Computed values

Crystal; Space group; Method; V/N [Å3/atom]; experimental value
BaLaCo4P4; P4/mmm; DFT (r2SCAN); 16.9; -
ThAl₂SrO₆; No. 139; DFT (r2SCAN); 10.8; -
TcNbCrO₆; No. 102; r²SCAN+U; 11.0; -
MgCa₄O₅; No. 12; DFT (r2SCAN); 12.9; -
CrKO₂; No. 160; DFT (r2SCAN); 12.0; CrKO2 (R-3m): volume 11.97 Å³/atom (diffraction)
LuLiO₂; No. 61; DFT (r2SCAN); 11.6; -
TaTlCs₂S₄; No. 39; r²SCAN+rVV10; 33.1; -
SrKCs₂F₅; No. 107; DFT (r2SCAN); 27.4; -
N₂H₈NaFeF₆; No. 225; DFT (r2SCAN); 8.6; -
PdLi₂O₃; No. 12; DFT (PBE); 9.3; -
C14 FeBe2; P63/mmc; DFT (PBE); 8.5; volume 8.84 Å³/atom (diffraction)
AgBaSb; No. 194; DFT (r2SCAN); 31.8; volume 30.99 Å³/atom (diffraction)